First-principles data

crystal	space group	system	lab value	method	result
D88 Ti₅Si₃	-	Ge_Si, Ge doping level: 16.7%	-	DFT (PBEsol)	lattice parameter a 7.419 Å; unit cell dimension c 5.087 Å; mean distance between the dopant and its 11 nearest neighbours 2.718 Å; change in average atomic volume 0.691 %
BaSnS₂	P2₁/c	Sr_Ba, 1 out of 8	-	DFT (PBE)	lattice parameter a 6.156 Å; b-axis length 12.43 Å; unit cell dimension c 6.284 Å; mean distance between the dopant and its 6 nearest neighbours 3.088 Å; change in average atomic volume -1.173 %
KInTe₂	I4/mcm	-	a = 8.598, c = 7.312 Å (296 K, diffraction)	DFT (PBEsol)	lattice parameter a 8.535 Å; unit cell dimension c 7.254 Å; density 5.143 g/cm^3; mean nearest-neighbour (NN) spacing 3.020 Å; avg. distance from In to its 4 NNs 2.818 Å
NiTi	P2₁/m	Ag_Ni, 12.5% Ag doping, -1.5% biaxial strain in the (010) plane	-	DFT (PBE)	lattice parameter a 2.883 Å; b-axis length 4.197 Å; unit cell dimension c 4.849 Å; mean distance between the dopant and its 11 nearest neighbours 2.721 Å; change in average atomic volume 2.739 %
β-ZrNCl	-	Br_Cl, 1 out of 8	-	r2SCAN+D3(BJ)	lattice parameter a 3.608 Å; unit cell dimension c 27.87 Å; mean distance between the dopant and its 6 nearest neighbours 3.036 Å; change in average atomic volume 1.377 %
Hf3ZrO8	Pmm2	-	-	DFT (PBE)	lattice parameter a 3.598 Å; b-axis length 7.193 Å; unit cell dimension c 5.242 Å
Ga₃AlPAs₃	P1	-	-	DFT (PBE)	lattice parameter a 4.018 Å; b-axis length 6.959 Å; unit cell dimension c 6.959 Å
GeSi2O6	C2	Ga substituting for Ge, 1 in 4	-	DFT (PBEsol)	lattice parameter a 8.767 Å; b-axis length 4.936 Å; unit cell dimension c 5.523 Å; mean distance between the dopant and its 4 nearest neighbours 1.818 Å; change in average atomic volume 1.474 %
Mg2Zn2SSe3	P3m1	-	-	r2SCAN meta-GGA	lattice parameter a 4.054 Å; unit cell dimension c 13.26 Å
WMoTe₄	Cm	-	-	PBE+D3(BJ)	lattice parameter a 13.88 Å; b-axis length 3.509 Å; unit cell dimension c 6.078 Å; density 8.965 g/cm^3; mean nearest-neighbour (NN) spacing 2.718 Å; conventional unit-cell parameter β 98.41 deg
hcp Co	-	-	a = 2.507, c = 4.069 Å (hcp, 298 K), density 8.85 g/cm³ (α, hexagonal, 293 K)	DFT (PBEsol)	lattice parameter a 2.454 Å; unit cell dimension c 3.961 Å; density 9.472 g/cm^3; mean nearest-neighbour (NN) spacing 2.435 Å; separation of the closest pair of atoms 2.435 Å
ilmenite-type ZnSnO₃	-	-	a = 5.284, c = 14.091 Å (ilmenite, powder X-ray diffraction)	DFT (PBEsol)	lattice parameter a 5.315 Å; unit cell dimension c 14.04 Å; density 6.731 g/cm^3; mean nearest-neighbour (NN) spacing 2.033 Å; avg. distance from Sn to its 6 NNs 2.089 Å
W2MoGeSi5	Cm	-	-	DFT (PBE)	lattice parameter a 7.936 Å; b-axis length 4.590 Å; unit cell dimension c 7.946 Å; density 8.960 g/cm^3; mean nearest-neighbour (NN) spacing 2.607 Å; conventional unit-cell parameter β 119.9 deg
alpha-cristobalite SiO2	P41212	-	a = 4.973, c = 6.926 Å (α-cristobalite), density 2.3 g/cm³ (cristobalite, tetragonal)	DFT (PBE)	lattice parameter a 5.092 Å; unit cell dimension c 7.111 Å; density 2.165 g/cm^3; mean nearest-neighbour (NN) spacing 1.625 Å; avg. distance from Si to its 4 NNs 1.625 Å
alpha-Ge₃N₄	-	-	a = 8.196, c = 5.93 Å (α)	r2SCAN meta-GGA	lattice parameter a 8.223 Å; unit cell dimension c 5.945 Å
ScInAlN₃	P3m1	-	-	DFT (PBE)	lattice parameter a 3.148 Å; unit cell dimension c 7.680 Å; density 5.762 g/cm^3; mean nearest-neighbour (NN) spacing 2.189 Å; separation of the closest pair of atoms 2.125 Å
LiAg₃	I4/mmm	Ni_Ag (site 1 of 2), Ni doping level: 6.67%	-	DFT (PBEsol)	lattice parameter a 3.939 Å; unit cell dimension c 8.038 Å; mean distance between the dopant and its 12 nearest neighbours 2.754 Å; change in average atomic volume -2.428 %
1T-NiTe₂	P3̄m1	-	a = 3.861, c = 5.297 Å (CdI2 type)	PBE+D3(BJ)	lattice parameter a 3.837 Å; unit cell dimension c 5.121 Å
MgMnTe₂	P4̄m2	-	-	DFT (PBE)	lattice parameter a 4.528 Å; unit cell dimension c 6.371 Å
ScPdSb	Imm2	Cu substituting for Pd, under +0.75% of biaxial strain in the (110) plane (on the ordered crystal's own axes), 1 in 8	-	DFT (PBEsol)	lattice parameter a 4.405 Å; b-axis length 4.482 Å; unit cell dimension c 6.339 Å; mean distance between the dopant and its 8 nearest neighbours 2.713 Å; change in average atomic volume -0.428 %
BaHfS₃	P3m1	-	-	DFT (PBEsol)	lattice parameter a 4.433 Å; unit cell dimension c 7.176 Å; density 5.602 g/cm^3; mean nearest-neighbour (NN) spacing 2.642 Å; separation of the closest pair of atoms 2.373 Å
SnSb₂STe₃	Cm	-	-	rVV10	lattice parameter a 7.467 Å; b-axis length 4.317 Å; unit cell dimension c 14.16 Å; density 5.745 g/cm^3; mean nearest-neighbour (NN) spacing 3.002 Å; avg. distance from Sn to its 3 NNs 2.995 Å
MgZnF4	Cmmm	In substituting for Zn, 1 in 4	-	DFT (PBE)	lattice parameter a 6.852 Å; b-axis length 6.834 Å; unit cell dimension c 3.186 Å; mean distance between the dopant and its 6 nearest neighbours 2.257 Å; change in average atomic volume 5.617 %
CuAu-ordered InGaSb₂	P4̄m2	-	-	DFT (PBE)	lattice parameter a 4.535 Å; unit cell dimension c 6.466 Å